Calculated properties

PBEsol gives magnesium orthostannate (#12) (+0.75% [100] uniaxial strain) a strain energy E$_s$ of 0.269 meV atom⁻¹ and a uniaxial stress σ (positive in tension) of 1.220 GPa. SCC-DFTB+LJ (tight binding) predicts that C18H12N4 (P-1) (at 2 GPa) (remark: doubtful) has a direction-averaged hole mass m$_h$ (harmonic mean) of 1.658 m₀. PBEsol gives BaSrAg$_2$O$_8$ (#1) a formation energy from the elements of -1.06 eV/atom. mBEEF predicts that RuTi2O6 (P312) has an average DOS within approximately ±0.2 eV of the Fermi level of 0.299 states/eV per atom, a near-E$_F$ spin polarization of -99.31 % and a highest spin moment of any atom of 1.360 μ_B. PBEsol predicts that ZrCr$_6$Ge$_6$ (#191) (-0.75% [0001] uniaxial strain) has an average DOS within approximately ±0.4 eV of the Fermi level of 0.846 states/eV per atom, a strain energy E$_s$ of 0.943 meV atom⁻¹ and a uniaxial stress σ (positive in tension) of -2.879 GPa. In the lab, GeBr4 (P21/c) shows a volume of 34.68 Å³/atom (93 K, diffraction). r2SCAN+D3(BJ)-ATM predicts that tetrabromogermane (#121) has a volume of 35.2 A^3/atom. r2SCAN predicts that TaMoCr$_2$C$_2$ (#6) has an average DOS within approximately ±0.2 eV of the Fermi level of 0.741 states/eV per atom, a polycrystalline shear modulus in the Voigt-Reuss-Hill approximation of 143.2 GPa, a Hill Young's modulus E$_H$ of 368.0 GPa, a Hill-averaged Poisson ratio of 0.285, a polycrystalline P-wave velocity of 6.975 km s⁻¹ and a shear sound speed (polycrystalline) of 3.823 km s⁻¹. PBEsol+D3 gives Al$_5$GaN$_5$As (#1) (ε$_{biax}$ = +1.2% in the (001) plane) a computed electronic band gap of 0.72 eV. r2SCAN+SOC gives Ni5GaP (P4/mmm) (+2% biaxial strain in the (100) plane) an average DOS within approximately ±0.2 eV of the Fermi level of 0.186 states/eV per atom, a strain energy E$_s$ of 8.236 meV atom⁻¹ and an average in-plane stress (σ$_{xx}$ + σ$_{yy}$)/2 (tensile > 0) of 5.574 GPa. r2SCAN0 gives BaCaSnO$_4$ (#36) (at the lattice parameters of BaSrSnO$_4$) a computed electronic band gap of 5.18 eV. HSE06+D3 gives LiCdI$_3$ (#12) (-0.8% [100] uniaxial strain) a volume of 37.8 A^3/atom. HSE06 predicts that PuRhGa (#189) (remark: not the ground state) has a computed electronic band gap of 0.00 eV. PBEsol predicts that YZrN$_2$ (#123) has a Debye temperature from elastic constants of 677.5 K. MS-PBEl predicts that Ti$_6$Cr$_5$Al (#71) has a net magnetic moment μ of 0.59 Bohr magnetons per atom. r2SCAN+D3(BJ) predicts that WMoSSe$_2$Te (#156) (ε$_{biax}$ = -1% in the (0001) plane) has a cell parameter a of 3.288 Å, a unit-cell edge length c of 26.42 Å, a crystallographic density D$_x$ of 8.022 g/cm³, a mean nearest-neighbour (NN) spacing of 2.542 Å, a smallest first-neighbour distance of selenium of 2.523 Å and a maximum first-shell Se–neighbour separation r$_{max}$ of 2.528 Å. In experiments on SiC (3C, F-43m), the smallest direct gap is 6.0 eV (298 K). r2SCAN gives 21R-SiC (R3m) a computed minimum direct band gap of 3.385 eV. PBEsol predicts that Zr$_3$Co$_4$Ge$_4$ (#71) has a volume of 14.6 A^3/atom. SevenNet-l3i5 (machine-learned potential) predicts that titanium tritelluride (#123) (ε$_{biax}$ = +1% in the (110) plane) has a volume of 27.8 A^3/atom. r2SCAN gives La$_2$Pt$_8$NiPd (#191) a computed electronic band gap of 0.00 eV. PBEsol predicts that LaY2ScP4 (Cmmm) has a volume of 22.1 A^3/atom. LDA gives TiNi$_2$Sb (#225) a volume of 13.5 A^3/atom. PBEsol gives cadmium metavanadate (#38) a min. optical phonon freq. at Γ (imag. as negative) of 43.05 1/cm, a one-third of the trace of the high-frequency dielectric tensor of 3.778 and an orientationally averaged refractive index in the long-wavelength limit of 1.944. In the lab, WO3 (P21/c) shows a band gap of 2.8 eV (n-type). HISS predicts that gamma-tungstia (+4.5% shear, axes [010] and [001]) has a computed electronic band gap of 3.53 eV. r2SCAN predicts that Li2BaSnSTeSe2 (Cm) has a formation energy from the elements of -1.31 eV/atom.